| Compound | Symmetry | System | Method | Remark | Result | expt. |
|---|---|---|---|---|---|---|
| half-Heusler TiCoSb | F-43m | -2.4% biaxial strain in the (111) plane | PET-OMat-S (machine-learned potential) | - | average volume per atom 16.6 Å³/atom | - |
| InAlS3 | Cm | - | PBE+D3(BJ) | - | average volume per atom 20.6 Å³/atom | - |
| ScBi2GaO6 | R3 | -1% uniaxial strain parallel to [0001] | DFT (PBEsol) | - | a-axis lattice constant 5.625 angstrom; c lattice constant 13.88 angstrom; density ρ 8.235 g/cc; mean nearest-neighbor separation 2.061 angstrom; shortest center-to-vertex distance in the Bi coordination polyhedron 2.315 angstrom; first-shell Bi bond distance (max.) 2.478 angstrom | - |
| delta-titanium(II) hydride | Fm-3m | +1.2% uniaxial strain parallel to [111] | r2SCAN meta-GGA | - | a-axis lattice constant 4.405 angstrom; density ρ 3.877 g/cc; mean nearest-neighbor separation 1.904 angstrom; shortest center-to-vertex distance in the Ti coordination polyhedron 1.904 angstrom; first-shell Ti bond distance (max.) 1.919 angstrom; mean transverse strain ε_trans -0.748 % | unstrained TiH2 (fcc, Fm-3m): a = 4.44 Å (made by self-propagating combustion synthesis, X-ray diffraction), density = 3.75 g/cm³ |
| rock-salt aluminium nitride | - | - | DFT (PBE) | - | Voigt-Reuss-Hill Poisson ratio ν_VRH 0.156; isotropic aggregate V_P 11.55 km s⁻¹; v_t (polycrystal) 7.373 km s⁻¹; Debye temperature from elastic constants 1187 K | AlN (P63mc): Poisson's ratio = 0.234 (polycrystal, ultrasonic), longitudinal speed of sound = 10.45 km/s (ceramic, sintered, 1-2% porosity, typical value); AlN (wurtzite, P63mc): transverse speed of sound = 6333 m/s, or 6.333 km/s, Debye temperature = 1150 K |
| Suzuki phase Li6MgF8 | - | - | DFT (PBEsol) | - | electron effective mass m* 0.74 m_e | - |
| VNbO4 | Cmmm | -1.2% uniaxial strain parallel to [100] | DFT (PBEsol) | - | DOS within ~0.2 eV of E_F 0.609 states/eV per atom; spin polarization near E_F 84.18 %; highest spin moment of any atom 1.502 Bohr magnetons; strain-induced change in total energy 2.555 meV atom⁻¹; uniaxial stress σ (positive in tension) -5.473 GPa | - |
| HfZr4O10 | I4/m | - | DFT (PBE) | - | enthalpy of formation -3.35 eV per atom | - |
| Hf4SnO10 | C2/m | - | DFT (PBE) | - | electron effective mass m* 2.51 m_e | - |
| NaAgSe | P4/nmm | +1.5% biaxial strain in the (001) plane | HSE06 hybrid DFT | - | calculated lowest direct bandgap 1.053 eV | - |
| titanium(IV) carbide (TiC) | P63/mmc | pressurized to 10 GPa | DFT (PBE) | - | total DOS at the Fermi energy 0.141 states/eV per atom | - |
| Ta3VO10 | Pm | +3% (001) biaxial strain | DFT (PBE) | - | orientationally averaged effective hole mass (harmonic average) 2.833 m_e | - |
| GeSi5 | Imm2 | pressurized to 2 GPa | DFT (PBEsol) | - | average volume per atom 20.0 Å³/atom | - |
| Pt6GeSb | I4mm | - | DFT (PBEsol) | doubtful: it includes the strain energy of another functional's geometry | enthalpy of formation -0.18 eV per atom | - |
| RuIrCo | Imm2 | - | r2SCAN meta-GGA | - | magnetic moment per atom 0.45 μB/atom | - |
| Ta2O5 | Pmmn | - | DFT (PBE) | - | orientationally averaged effective hole mass (harmonic average) 2.308 m_e | - |